Computed values

With HSE06, we obtain for NaGaH₂ (P3₁21) a calculated least direct gap of 2.69 eV.
Calculations on Sn-doped Al₂₉Ga₁₉N₄₈ with our DFT code (r2SCAN, Freysoldt) yield a (+/−) depth of -0.00158 eV, a correlation energy U of 0.0948 eV and an optical ionisation energy of 1.22 eV.
Calculations on P-doped CdTe (10^17 cm⁻³) grown at 800 °C with an anion share of 0.25 with our DFT code (r2SCAN) yield a log10 of the holes per cm³ of 17.23 and a supersaturation of -0.935 eV.
With r2SCAN+rVV10, we obtain for γ-VH₂ (Fm-3m) a volume of 6.1 Å³ per atom. Experiment gives VH2 (Fm-3m) a volume of 6.49 Å³/atom (diffraction).
With HSE06 defect energies in mass action, we obtain for aluminum-doped 4H-SiC with a doping concentration of 10^18.8 cm⁻³, grown at 1350 °C, an anion share of 1 and a hydrogen pressure of 10^−1 bar (remark: hydrogen from H2 or its compound with the anion, whichever gives it the lower chemical potential) a log10 of the holes per cm³ of 17.65, a log10 of the compensating charge per cm³ of 14.15 and a supersaturation of -0.0883 eV.
With rev-vdW-DF2, we obtain for AgAlP₂S₆ (C2) a formation energy of -0.47 eV per atom.
With r2SCAN+rVV10, we obtain for a (100)-oriented surface of Sc₂OsTl (Fm-3m) (another cut) a surface energy of 1.87 J/m².
With r2SCAN, we obtain for a (100)-oriented surface of Be₄P₆N₁₂Te (I-43m) a work function of 5.81 eV.
Calculations on YBi2MnO8 (C2/m) with r2SCAN yield a density of 6.80 g/cm³, an energy above competing phases of 38 meV/atom and a cohesive energy of 4.75 eV/atom.
Calculations on rock-salt YAs (Fm-3m) with PBE yield a volume of 24.7 Å³ per atom. Measurements on YAs (Fm-3m) find a volume of 24.21 Å³/atom (diffraction).
Calculations on PbLaSnF₇ (P1) (no spin) with r2SCAN yield a volume of 16.4 Å³ per atom.
With r2SCAN, we obtain for a (001)-oriented surface of BaRu₂Sb₂ (I4/mmm) (another cut) a surface energy of 0.73 J/m².
Calculations on NiCu₂Al₄ (R-3m) with r2SCAN yield a volume of 13.7 Å³ per atom.
Calculations on Th₂CN (R-3m) with PBE yield a calculated band gap of 0.00 eV.
Calculations on Pt/Ru(0001) at −1.5% strain, 400 °C, 1000 Pa with RPBE yield a lowest exchange energy with the second layer of 0.99 eV, a barrier of O + H of 0.71 eV and a barrier of OH + H of 0.29 eV.
Calculations on cubic double perovskite Ba₂ScTaO₆ with HSE06 yield a calculated band gap of 4.68 eV. As measured, Ba2ScTaO6 (Fm-3m) has a band gap of 4.66 eV (powder, diffuse reflectance).
With r2SCAN+rVV10, we obtain for SrV₂O₆ (C2/m) a magnetic moment of 0.00 μB per atom.
Calculations on half-Heusler LuPtSb (F-43m) with r2SCAN yield a volume of 22.8 Å³ per atom.
Calculations on Na₂CeO₃ (C2/m) with r2SCAN+rVV10 yield a hole self-trapping energy of 0.45 eV and a depth of the self-trapped hole's level of 1.20 eV.
Calculations on the (131) surface of ErNiSi3 (Cmmm) with RPBE yield an adsorption energy of H by RPBE of -0.06 eV, an adsorption energy of CH3 by RPBE of 0.46 eV and an adsorption energy of H less that of CH3 by RPBE of -0.52 eV.
With VASP (PBEsol), we obtain for Nb-doped WS₂ (10^20.7 cm⁻³) grown at 800 °C with an anion share of 0.6 a log10 of the holes per cm³ of 20.70, an acceptor level of 0.110 eV, a log10 of the solubility per cm³ of 20.62 and a supersaturation of 0.0559 eV.
Calculations on RaPdP (P2₁3) with r2SCAN yield a density of 8.00 g/cm³, an energy above competing phases of 23 meV/atom, a cohesive energy of 3.96 eV/atom and a states at Fermi level of 0.31 per eV per atom.
Calculations on Ni₃RhAs₂ (P4mm) with r2SCAN yield a magnetic moment of 0.00 μB per atom.
With r2SCAN, we obtain for Hf₆Co₇Ga₁₆ (Fm-3m) a formation energy of -0.37 eV per atom.